Calculated properties

PET-MAD-S 1.6 (machine-learned potential) run on Hg2Cd4SeSTe4 (C2) finished: formation energy = -0.5 eV/atom
GGA-PBE run on PtTiSe2STe, isolated sheet (remark: doubtful) finished: ionization energy = 4.7 eV
SCAN run on BiSbSe2Te (R3m), isolated sheet, N = 2 layers finished: electron affinity = 4.8 eV
GGA-PBE run on NaBiO2 (C2/c), (001) surface, 4.8 Å film finished: ionization energy = 4.8 eV
BLYP run on (001) ordered Sc0.5Al0.5N surface (I41/amd), 8.3 Å thin film (remark: doubtful: it includes the strain energy of another functional's geometry) finished: surface energy = 1.0 J/m2
PBEsol+D3(BJ) run on SnKAs (P63mc), neutral interstitial Li atom (Li_{i}), 24-atom host supercell finished: calculated widest gap near the Fermi level = 0.369 eV, calculated gap between filled and empty levels = 0.000 eV; vs expt.: undoped SnKAs (P63mc): band gap = 0.65 eV (powder, diffuse reflectance)
HSEsol run on Hf6Te5SeS6, isolated sheet (remark: doubtful: it includes the strain energy of another functional's geometry) finished: energy of mixing from HfSeS and HfTeS as such sheets = 0.042 meV/atom
GGA-PBEsol run on (101) NiHf4P surface (P4/mcc), 4.0 Å thin film finished: calculated band gap = 0.0 eV
GGA-PBEsol run on NiCoZrSi2 (I-4m2) finished: formation energy = -0.9 eV/atom
PET-OMat-S (machine-learned potential) run on (110) rutile TiO2 surface, 6.5 Å thin film finished: surface energy = 0.3 J/m2; vs expt.: TiO2 (rutile, P42/mnm): mean surface energy = 2.2 J/m² (calorimetry)
GGA-PBE run on Re3S4Cl (P-1), isolated sheet, layer count 1 finished: ionization energy = 6.7 eV
GGA-PBEsol run on (11-20) Cd2AsBr surface (P3m1), 4.5 Å thin film finished: ionization energy = 5.5 eV
GGA-PBEsol run on Ga2CuLiS4 (I-42m), neutral Ga-site vacancy (V_{Ga}), 32-atom host supercell finished: mean outward shift of the defect site's first shell of neighbours = -0.185 Å, largest shift of a host atom = 0.220 Å
r²SCAN run on Sn2S2SeTe (P1), Br substituting for S (site 4 of 4), 1 in 8 finished: density of states within about 0.4 eV of the Fermi level = 0.222 states/eV per atom
RPBE run on BiIn, (100) surface slab, thickness of about 10 Å, with substitution of the outermost Bi by Sb finished: density of states within about 0.2 eV of the Fermi level = 0.341 states/eV per atom
HSE06@PBE run on ordered Sn0.5Ge0.5Se (P21/m), isolated sheet, layer count 1 finished: calculated smallest direct gap = 1.596 eV
r²SCAN+rVV10 run on ordered Li2Sr0.5Ca0.5Nb2O7 (Amm2) (remark: doubtful: it includes the strain energy of another functional's geometry) finished: formation energy = -2.9 eV/atom
HSE run on (0001) beta-Sn3N4 surface, 5.2 Å thin film finished: electron affinity = 5.4 eV
PBE+D4 run on (11-20) ordered AlP0.5As0.5 surface (R3m), 9.9 Å thin film finished: surface energy = 1.0 J/m2
PET-OMat-S (machine-learned potential) run on Ti4C3 (C2/m), neutral C interstitial (C_{i}), in-plane strain: +3% biaxial, plane: (10-10), cell size: 28 atoms, μ_Ti at the Ti-rich limit finished: formation energy = 0.8 eV
RPBE run on ordered Sn0.125Ge0.875 (P-43m) finished: density of states within about 0.4 eV of the Fermi level = 0.068 states/eV per atom
GGA-PBE run on (010) ordered Mg0.6Zn0.4O surface (Immm), 6.4 Å thin film finished: surface energy = 0.8 J/m2
GGA-PBE run on gahnite (Al2ZnO4), neutral antisite Al on the Zn sublattice (Al_{Zn}), 28-atom host supercell finished: mean outward shift of the defect site's first shell of neighbours = -0.137 Å, largest shift of a host atom = 0.142 Å
LDA run on SnCN2H5I2Br (Pm) finished: hole mass (harmonic mean over directions) = 0.071 m_e
GGA-PBE run on (11-20) wurtzite BeO surface (P63mc), 5.4 Å thin film finished: calculated smallest direct gap = 6.498 eV; vs expt.: bulk BeO (wurtzite, P63mc): band gap = 10.63 eV (77 K, direct)
AM05 run on GaAl2PAs2 (Imm2), (010) surface, 18.0 Å film finished: ionization energy = 5.1 eV
GGA-PBEsol run on Zn2PI (R3m), (11-20) surface, 4.0 Å film finished: electron affinity = 3.3 eV
GGA-PBEsol run on fluorite CdF2 (Fm-3m), (111) surface, 15.9 Å film finished: ionization energy = 8.2 eV; vs expt.: CdF2 (Fm-3m): ionisation energy = 11.7 eV (photoemission threshold, Ar-sputtered and annealed surface, UPS)
GGA-PBEsol run on WS2, neutral W-site vacancy (V_{W}) in a sheet, supercell of 36 atoms, under sulfur-rich conditions finished: formation energy = 4.3 eV
PET-OMat-S (machine-learned potential) run on PtVSi (F-43m) finished: volume = 16 Å³/atom
GGA-PBEsol run on ScAlO3 (C2/m), (001) surface, 11.5 Å film finished: calculated smallest direct gap = 3.327 eV
GGA-PBE run on corundum-type Ti2O3 (R-3c) finished: density = 4.535 g/cm³, mean distance to the nearest neighbour = 2.022 Å, lattice constant a = 5.101 Å, lattice constant c = 14.01 Å, mean distance from Ti to its 6 nearest neighbours = 2.050 Å; vs expt.: density = 4486 kg/m³ (corundum type), a = 5.149, c = 13.642 Å (diffraction)